Computed values

r²SCAN predicts that La<sub>3</sub>O<sub>6</sub>Y [R-3] has a mean CLTE (1000 K) of 8.6 ppm/°C and a mean CLTE (1300 K) of 8.6 ppm/°C. r²SCAN predicts that NiSb<sub>3</sub>Zr<sub>5</sub> [P6<sub>3</sub>/mcm] has a mean CLTE (100 K) of 7.1 ppm/°C, a mean CLTE (200 K) of 9.4 ppm/°C, a mean CLTE (300 K) of 9.9 ppm/°C, a mean CLTE (400 K) of 10.2 ppm/°C, a mean CLTE (500 K) of 10.3 ppm/°C and a mean CLTE (700 K) of 10.5 ppm/°C. r²SCAN predicts that Mn3Co20B6 [Fm-3m] has a mean CLTE (1000 K) of 15.1 ppm/°C. r²SCAN+rVV10 gives ordered Mg<sub>0.5</sub>Zn<sub>0.5</sub>SnAs<sub>2</sub> [I-4] a mean CLTE (1000 K) of 5.8 ppm/°C and a mean CLTE (1300 K) of 5.9 ppm/°C. r²SCAN predicts that L12 Pd<sub>3</sub>Sn [Pm-3m] has a mean CLTE (100 K) of 11.4 ppm/°C, a mean CLTE (200 K) of 13.8 ppm/°C, a mean CLTE (300 K) of 14.4 ppm/°C, a mean CLTE (400 K) of 14.6 ppm/°C, a mean CLTE (500 K) of 14.7 ppm/°C and a mean CLTE (700 K) of 14.8 ppm/°C. Experimentally, it has a linear thermal expansion coefficient of 12.8 10⁻⁶/K (293 K). r²SCAN predicts that chalcopyrite CuAlS2 [I-42d] has a mean CLTE (1000 K) of 9.7 ppm/°C and a mean CLTE (1300 K) of 9.8 ppm/°C. r²SCAN predicts that Sb<sub>3</sub>ZnZr<sub>5</sub> [P6<sub>3</sub>/mcm] has a mean CLTE (1000 K) of 9.8 ppm/°C and a mean CLTE (1300 K) of 9.9 ppm/°C. r²SCAN predicts that Ti2CN [P4/mmm] has a mean CLTE (100 K) of 2.1 ppm/°C, a mean CLTE (200 K) of 5.1 ppm/°C, a mean CLTE (300 K) of 6.8 ppm/°C, a mean CLTE (400 K) of 7.7 ppm/°C, a mean CLTE (500 K) of 8.2 ppm/°C and a mean CLTE (700 K) of 8.7 ppm/°C. When TiC0.5N0.5 (alloy, Fm-3m) is measured, the linear thermal expansion coefficient is 8.8 10⁻⁶/K (298 to 1273 K, high-temperature powder XRD). r²SCAN+rVV10 predicts that rock-salt LaSb [Fm-3m] has a mean CLTE (100 K) of 7.7 ppm/°C, a mean CLTE (200 K) of 9.1 ppm/°C, a mean CLTE (300 K) of 9.4 ppm/°C, a mean CLTE (400 K) of 9.5 ppm/°C, a mean CLTE (500 K) of 9.5 ppm/°C and a mean CLTE (700 K) of 9.5 ppm/°C. r²SCAN gives CrB-type scandium monosilicide a mean CLTE (100 K) of 4.0 ppm/°C, a mean CLTE (200 K) of 8.0 ppm/°C, a mean CLTE (300 K) of 9.3 ppm/°C, a mean CLTE (400 K) of 9.9 ppm/°C, a mean CLTE (500 K) of 10.2 ppm/°C and a mean CLTE (700 K) of 10.5 ppm/°C. In experiments on ScSi (Cmcm), the linear thermal expansion coefficient is 9.4 10⁻⁶/K (293 to 853 K). r²SCAN predicts that Mg<sub>2</sub>Si (magnesium silicide) [Fm-3m] has a mean CLTE (1000 K) of 15.3 ppm/°C. r²SCAN gives Au<sub>2</sub>Si<sub>2</sub>Y [I4/mmm] a mean CLTE (100 K) of 10.9 ppm/°C, a mean CLTE (200 K) of 13.6 ppm/°C, a mean CLTE (300 K) of 14.5 ppm/°C, a mean CLTE (400 K) of 14.8 ppm/°C, a mean CLTE (500 K) of 15.0 ppm/°C and a mean CLTE (700 K) of 15.2 ppm/°C. r²SCAN predicts that Ba<sub>3</sub>N<sub>2</sub>O<sub>12</sub>Si<sub>6</sub> [P-3] has a mean CLTE (1000 K) of 10.8 ppm/°C. r²SCAN gives Mg2Ge3O8 [C2/m] a mean CLTE (100 K) of 1.5 ppm/°C, a mean CLTE (200 K) of 4.5 ppm/°C, a mean CLTE (300 K) of 6.4 ppm/°C, a mean CLTE (400 K) of 7.4 ppm/°C, a mean CLTE (500 K) of 7.9 ppm/°C and a mean CLTE (700 K) of 8.4 ppm/°C. r²SCAN+rVV10 predicts that ordered MoSe<sub>0.5</sub>S<sub>1.5</sub> [P3m1] has a mean CLTE (1000 K) of 8.3 ppm/°C and a mean CLTE (1300 K) of 8.3 ppm/°C. r²SCAN gives Ca<sub>2</sub>Cu<sub>3</sub>O<sub>5</sub> [Cmmm] a mean CLTE (100 K) of 6.2 ppm/°C, a mean CLTE (200 K) of 11.2 ppm/°C, a mean CLTE (300 K) of 13.2 ppm/°C, a mean CLTE (400 K) of 14.1 ppm/°C, a mean CLTE (500 K) of 14.5 ppm/°C and a mean CLTE (700 K) of 14.9 ppm/°C. r²SCAN+U predicts that LuO<sub>3</sub>V perovskite has a mean CLTE (100 K) of 3.1 ppm/°C, a mean CLTE (200 K) of 5.9 ppm/°C, a mean CLTE (300 K) of 7.4 ppm/°C, a mean CLTE (400 K) of 8.2 ppm/°C, a mean CLTE (500 K) of 8.6 ppm/°C and a mean CLTE (700 K) of 9.0 ppm/°C. r²SCAN gives α-Si3N4 [P31c] a mean CLTE (100 K) of 0.0 ppm/°C, a mean CLTE (200 K) of 0.4 ppm/°C, a mean CLTE (300 K) of 1.2 ppm/°C, a mean CLTE (400 K) of 1.9 ppm/°C, a mean CLTE (500 K) of 2.4 ppm/°C and a mean CLTE (700 K) of 3.0 ppm/°C. In the lab, it shows a linear thermal expansion coefficient of 2.7 10⁻⁶/K (α, 273 to 1673 K). r²SCAN+rVV10 gives ordered ZnTe<sub>0.25</sub>Se<sub>0.75</sub> [R3m] a mean CLTE (1000 K) of 8.2 ppm/°C and a mean CLTE (1300 K) of 8.2 ppm/°C. r²SCAN gives zircon (ZrSiO<sub>4</sub>) a mean CLTE (1300 K) of 4.6 ppm/°C. r²SCAN predicts that A15 SnTa<sub>3</sub> has a mean CLTE (100 K) of 5.7 ppm/°C, a mean CLTE (200 K) of 6.8 ppm/°C, a mean CLTE (300 K) of 7.1 ppm/°C, a mean CLTE (400 K) of 7.2 ppm/°C, a mean CLTE (500 K) of 7.3 ppm/°C and a mean CLTE (700 K) of 7.3 ppm/°C. r²SCAN+rVV10 gives AgCd<sub>2</sub>InS<sub>4</sub> [I-42m] a mean CLTE (200 K) of 2.1 ppm/°C, a mean CLTE (300 K) of 3.1 ppm/°C, a mean CLTE (400 K) of 3.5 ppm/°C, a mean CLTE (500 K) of 3.7 ppm/°C, a mean CLTE (700 K) of 3.9 ppm/°C and a mean CLTE (1000 K) of 4.0 ppm/°C. r²SCAN gives lanthanum stannate pyrochlore a mean CLTE (1000 K) of 8.5 ppm/°C and a mean CLTE (1300 K) of 8.6 ppm/°C. r²SCAN gives MoO<sub>12</sub>Y<sub>6</sub> [R-3] a mean CLTE (1000 K) of 10.3 ppm/°C and a mean CLTE (1300 K) of 10.4 ppm/°C. r²SCAN+rVV10 gives Al<sub>2</sub>MgSe<sub>4</sub> [R-3m] a mean CLTE (100 K) of 4.9 ppm/°C, a mean CLTE (200 K) of 7.8 ppm/°C, a mean CLTE (300 K) of 8.7 ppm/°C, a mean CLTE (400 K) of 9.1 ppm/°C, a mean CLTE (500 K) of 9.3 ppm/°C and a mean CLTE (700 K) of 9.5 ppm/°C. r²SCAN predicts that Sr4PtO6 [R-3c] has a mean CLTE (100 K) of 6.7 ppm/°C, a mean CLTE (200 K) of 10.4 ppm/°C, a mean CLTE (300 K) of 11.9 ppm/°C, a mean CLTE (400 K) of 12.6 ppm/°C, a mean CLTE (500 K) of 12.9 ppm/°C and a mean CLTE (700 K) of 13.2 ppm/°C. r²SCAN predicts that ordered AgAlSe<sub>1.5</sub>S<sub>0.5</sub> [C2] has a mean CLTE (1000 K) of 7.2 ppm/°C. r²SCAN+rVV10 gives Th3P4-type La<sub>3</sub>Te<sub>4</sub> a mean CLTE (100 K) of 13.8 ppm/°C, a mean CLTE (200 K) of 15.5 ppm/°C, a mean CLTE (300 K) of 15.9 ppm/°C, a mean CLTE (400 K) of 16.1 ppm/°C, a mean CLTE (500 K) of 16.2 ppm/°C and a mean CLTE (700 K) of 16.4 ppm/°C. r²SCAN gives tetragonal Fe3B [I-4] a mean CLTE (1000 K) of 11.7 ppm/°C and a mean CLTE (1300 K) of 11.8 ppm/°C. r²SCAN predicts that Mg3CdO4 [Pmn21] has a mean CLTE (200 K) of 2.9 ppm/°C, a mean CLTE (300 K) of 4.9 ppm/°C, a mean CLTE (400 K) of 6.0 ppm/°C, a mean CLTE (500 K) of 6.6 ppm/°C, a mean CLTE (700 K) of 7.2 ppm/°C and a mean CLTE (1000 K) of 7.5 ppm/°C. r²SCAN gives ordered In<sub>0.125</sub>Ga<sub>0.875</sub>N [Cm] a mean CLTE (1300 K) of 6.2 ppm/°C. r²SCAN predicts that 2H-cuprous aluminate has a mean CLTE (1000 K) of 8.9 ppm/°C and a mean CLTE (1300 K) of 9.1 ppm/°C.